First-principles data

Calculations on HfRu3Nb2N6 (P3m1) with r²SCAN+SOC (remark: doubtful: it includes the strain energy of another functional's geometry) yield a formation energy per atom of -0.4 eV/atom.
With r²SCAN, we obtain for monoclinic BaSeS (Cc) a volume per atom of 32 Å³ per atom.
With PBEsol, we obtain for RuCoSi2 (P21) (+2.4% shear strain between [010] and [100]) a calculated energy gap of 0.0 eV.
With r²SCAN, we obtain for monoclinic YAl$_{3}$N$_{4}$ (Cm) (remark: doubtful: it includes the strain energy of another functional's geometry) a formation energy per atom of -1.5 eV/atom.
Calculations on trigonal WSSe (P$\bar{3}$m1) (+3% shear strain between [1-100] and [11-20]) with PBE+D3(BJ) yield a min. optical phonon freq. at Γ (imag. as negative) of 27.12 cm⁻¹, an average high-frequency dielectric constant of 12.42 and a polarization-averaged long-wavelength refractive index of 3.524.
With PBEsol, we obtain for inverse perovskite La$_{3}$InO a volume per atom of 25 Å³ per atom.
Calculations on orthorhombic ordered Ba$_{0.5}$Sr$_{0.5}$Hf$_{0.5}$Ti$_{0.5}$O$_{3}$ (Pmmm) with SevenNet-l3i5 (machine-learned potential) yield a volume per atom of 14 Å³ per atom.
Calculations on GaAlP2 (Pm) (Pm order with 56% unlike pairs) with r²SCAN (remark: doubtful: it includes the strain energy of another functional's geometry) yield an energy relative to the Pm ordering with 44% unlike pairs of 0.556 meV per atom.
With LDA, we obtain for tetragonal ordered Sr$_{0.5}$Ca$_{0.5}$ZrO$_{3}$ (I$\bar{4}$2m) (+2% uniaxial strain along [001], other dimensions held) a calculated direct band gap of 3.603 eV.
Calculations on tetragonal TlNaBa$_{2}$I$_{6}$ (P4/mmm) with PBEsol yield a formation energy per atom of -1.3 eV/atom.
With PBE, we obtain for trigonal HgCd$_{2}$STe$_{2}$ (P3m1) a C$_{44}$ of 12.04 GPa, a Poisson's ratio (Hill) of 0.344, a polycrystalline longitudinal sound velocity of 3.085 km s⁻¹, a polycrystalline shear wave velocity of 1.506 km s⁻¹ and a Debye temperature Θ$_{D}$ from the average sound velocity of 157.2 K.
Calculations on rhombohedral SnLa$_{2}$TiO$_{6}$ (R$\bar{3}$) with MACE-MPA-0 (machine-learned potential) yield a formation energy per atom of -3.0 eV/atom.
Calculations on rhombohedral InScO$_{3}$ (R3c) with PBEsol yield a theoretical density of 5.657 g/cm^3, a mean NN distance of 2.074 Å, a unit-cell parameter a of 5.410 Å, a cell length c of 14.44 Å and an avg. NN distance at the In site (6 neighbors) of 2.200 Å.
With PBE, we obtain for tetragonal Ca$_{2}$MnVO$_{6}$ (P4/mmm) a volume per atom of 11 Å³ per atom.
With PBE, we obtain for rutile SnO$_{2}$ a volume per atom of 13 Å³ per atom. As measured, it has a volume of 11.97 Å³/atom (diffraction).
With LDA, we obtain for cubic ordered Ge$_{0.125}$Si$_{0.875}$ (P$\bar{4}$3m) (-2.4% biaxial strain in the (001) plane) an E$_{strained}$ − E$_{unstrained}$ of 12.82 meV per atom and an average in-plane normal stress (+ tensile, − compressive) of -4.319 GPa.
Calculations on rhombohedral ordered Sn$_{0.2}$Si$_{0.8}$C (R3m) (-0.5% biaxial strain in the (0001) plane) with PBE+D3 yield an average electron effective mass of 0.37 m0.
Calculations on orthorhombic ordered W$_{0.5}$Mo$_{0.5}$ (Pmmm) (-4.5% biaxial strain in the (100) plane, other dimensions held) with EAM (force field) yield an E$_{strained}$ − E$_{unstrained}$ of 145.1 meV per atom and an average in-plane normal stress (+ tensile, − compressive) of -34.85 GPa.
Calculations on trigonal CoAl$_{2}$ (P$\bar{3}$m1) (at 8 GPa) with EAM (force field) (remark: without LO-TO splitting) yield an ω$_{max}$(Γ) of 413 cm⁻¹.
Calculations on trigonal MoRuN$_{2}$ (P$\bar{3}$m1) with MACE-MPA-0 (machine-learned potential) yield a polycrystalline shear modulus in the Voigt-Reuss-Hill approximation of 114.0 GPa, a Young's modulus E in the Hill approximation of 305.5 GPa, a highest Γ-point phonon frequency of the simulation cell of 487.7 cm⁻¹, a Poisson's ratio (Hill) of 0.340, a polycrystalline longitudinal sound velocity of 6.987 km s⁻¹ and a polycrystalline shear wave velocity of 3.444 km s⁻¹.
With HSE06@PBE, we obtain for monoclinic Ge$_{3}$HfO$_{8}$ (C2/m) a calculated direct band gap of 3.845 eV.
With PBE, we obtain for trigonal PdPtPI (P3m1) a density of states within about 0.2 eV of the Fermi energy of 0.832 states/eV per atom.
Calculations on MgSnO2 (P21/m) (+0.5% uniaxial strain along [010]) with revPBE+D3(BJ) yield a volume per atom of 15 Å³ per atom.
With PBE, we obtain for bcc Fe (Im-3m) a density of states within about 0.2 eV of the Fermi energy of 0.956 states/eV per atom, an average electron speed at the Fermi level of 3.899 10⁵ m/s, a spin polarization near E$_{F}$ of 44.99 %, a maximum atom-resolved spin moment of 2.278 Bohr magnetons, a Drude ħω_p (rms average over x, y and z) of 6.582 eV and a direction-averaged ρλ of 5.585 10⁻¹⁶ Ω m². Measurements on Fe (Im-3m) find an ordered moment of 2.2 μB (bcc, for Fe, 0 K, neutron diffraction) and a plasma energy of 4.09 eV (by Drude fit to optical constants).